DFT results

Ga5P3As2 [Cm], at 2 GPa by DFT (PBEsol) (remark: without LO-TO splitting) -> highest Γ-point phonon frequency 379 cm⁻¹
Ga5P2As2Sb [R3m], at 1.5 GPa by DFT (PBEsol) (remark: without LO-TO splitting) -> highest Γ-point phonon frequency 367 cm⁻¹
Al5Cu [C2/m] by EAM (force field) (remark: without LO-TO splitting) -> highest Γ-point phonon frequency 311 cm⁻¹
tantalum tetrafluoride [I4/mmm], -1% biaxial strain in the (001) plane by r²SCAN+D3(BJ) (remark: without LO-TO splitting) -> highest Γ-point phonon frequency 623 cm⁻¹
SrMgAgSn2 [I-4m2], +3% uniaxial strain along [001] by SevenNet-l3i5 (machine-learned potential) (remark: without LO-TO splitting) -> highest Γ-point phonon frequency 199 cm⁻¹
wolframite-type magnesium tungsten oxide [P2/c] by r²SCAN+D3(BJ) (remark: without LO-TO splitting) -> highest Γ-point phonon frequency 927 cm⁻¹; vs experimental value: highest zone-centre phonon 916.8 cm⁻¹ (wolframite, single crystal, Raman scattering)
AlTl2LiF6 [Fm-3m] by r2SCAN meta-GGA (remark: without LO-TO splitting) -> highest Γ-point phonon frequency 532 cm⁻¹
AuCuPd2V6 [Amm2], -2% uniaxial strain along [001] by r2SCAN meta-GGA (remark: without LO-TO splitting) -> highest Γ-point phonon frequency 319 cm⁻¹
L10 PtV, -2% biaxial strain in the (001) plane by WC (remark: without LO-TO splitting) -> highest Γ-point phonon frequency 230 cm⁻¹
ZnHg3MgTe5 [R3m], -1.2% uniaxial strain along [11-20] by r2SCAN meta-GGA (remark: doubtful: differences from other cells or methods may come from unequal k-meshes, smearings or other settings; without LO-TO splitting) -> highest Γ-point phonon frequency 262 cm⁻¹
GaIn3Se2S2 [Cm], at 1.5 GPa by rVV10 (remark: without LO-TO splitting) -> highest Γ-point phonon frequency 274 cm⁻¹
InZnSr4 [P4/mmm], +2.4% uniaxial strain along [001] by r2SCAN meta-GGA (remark: without LO-TO splitting) -> highest Γ-point phonon frequency 109 cm⁻¹
Al3GaSb3As [Pmm2], +1.5% biaxial strain in the (100) plane, other dimensions held by r2SCAN meta-GGA (remark: without LO-TO splitting) -> highest Γ-point phonon frequency 336 cm⁻¹
V4WSc [F-43m] by HSE12 (remark: without LO-TO splitting) -> highest Γ-point phonon frequency 265 cm⁻¹
Al4P2AsSb [Amm2], +0.75% biaxial strain in the (001) plane by r2SCAN meta-GGA (remark: without LO-TO splitting) -> highest Γ-point phonon frequency 412 cm⁻¹
Bi2PdCaO6 [R3] by DFT (PBEsol) (remark: without LO-TO splitting) -> highest Γ-point phonon frequency 625 cm⁻¹
Pb5GeTe6 [C2/m] by PET-MAD-S 1.6 (machine-learned potential) (remark: without LO-TO splitting) -> highest Γ-point phonon frequency 111 cm⁻¹
Pd7Sr [Fm-3m] by HSE06 hybrid DFT (remark: without LO-TO splitting) -> highest Γ-point phonon frequency 214 cm⁻¹
AlCo2Si2 [P-3m1], +2% biaxial strain in the (0001) plane by DFT (PBEsol) (remark: without LO-TO splitting) -> highest Γ-point phonon frequency 445 cm⁻¹
NiCoRuW [Pmmm], +1% biaxial strain in the (001) plane by PET-OMat-S (machine-learned potential) (remark: without LO-TO splitting) -> highest Γ-point phonon frequency 244 cm⁻¹
copper(II) selenite [P21/m] by r2SCAN meta-GGA (remark: doubtful; without LO-TO splitting) -> highest Γ-point phonon frequency 813 cm⁻¹
wurtzite cadmium telluride [P63mc], +3% biaxial strain in the (11-20) plane, other dimensions held by r2SCAN meta-GGA (remark: without LO-TO splitting) -> highest Γ-point phonon frequency 125 cm⁻¹; vs experimental value: unstrained CdTe (F-43m): highest zone-centre phonon 141 cm⁻¹ (Raman scattering)
In4AsSb3 [Amm2] by DFT (PBEsol) (remark: without LO-TO splitting) -> highest Γ-point phonon frequency 194 cm⁻¹
PbCaS2 [R-3m] by DFT (PBEsol) (remark: without LO-TO splitting) -> highest Γ-point phonon frequency 250 cm⁻¹
SnNbS2Se2 [P-6m2] by DFT-LDA (remark: without LO-TO splitting) -> highest Γ-point phonon frequency 362 cm⁻¹
TiNb2Ga [P42/mmc] by MACE-MPA-0 (machine-learned potential) (remark: without LO-TO splitting) -> highest Γ-point phonon frequency 272 cm⁻¹
Sr2ScNbO6 [R-3], on the lattice of Sr2ScBiO6 by r²SCAN+D3(BJ)-ATM (remark: without LO-TO splitting) -> highest Γ-point phonon frequency 776 cm⁻¹
Zn2AgAu2Ca [P-3m1], -3% biaxial strain in the (0001) plane by MACE-MPA-0 (machine-learned potential) (remark: without LO-TO splitting) -> highest Γ-point phonon frequency 181 cm⁻¹
gupeiite (triiron silicide), -2.4% uniaxial strain along [001] by HSE06 hybrid DFT (remark: without LO-TO splitting) -> highest Γ-point phonon frequency 314 cm⁻¹
AlGaCaSe2S2 [P21], -0.8% biaxial strain in the (010) plane by DFT (PBEsol) (remark: without LO-TO splitting) -> highest Γ-point phonon frequency 444 cm⁻¹
Ga7PAs6 [I-4m2], on the lattice of Ga7PSb6 by r2SCAN meta-GGA (remark: without LO-TO splitting) -> highest Γ-point phonon frequency 285 cm⁻¹
Al2PtIr [Pmmm] by MACE-MPA-0 (machine-learned potential) (remark: without LO-TO splitting) -> highest Γ-point phonon frequency 363 cm⁻¹